Calculated properties

Q: What does GGA-PBEsol give for a film, in (101) orientation, of NiRuSi4 (thickness ≈ 13 Å, indexed as {111} in the underlying cubic cell, Ge substituted for the outermost Si)?
A: The average DOS within approximately ±0.2 eV of the Fermi level is 0.298 states/eV per atom.

Q: What does GGA-PBE give for L12 Ni3Pt?
A: The average DOS within approximately ±0.4 eV of the Fermi level is 1.533 states/eV per atom, the spin polarisation in the vicinity of the Fermi level is -53.79 % and the maximum spin magnetic moment on a single atom is 0.688 μB.

Q: What does PBE+D3(BJ) give for a 2D sheet of 3R-WS2 (space group R3m, no. 160) (N = 3 layers) (remark: doubtful)?
A: The electron affinity is 4.04 eV.

Q: What does PET-OMat-S+D3(BJ) (machine-learned potential) give for PdRb2C2 (space group P-3m1, no. 164)?
A: The V/N is 26.2 Å³ per atom.
As measured, PdRb2C2 (P-3m1) has a volume of 26.30 Å³/atom (diffraction).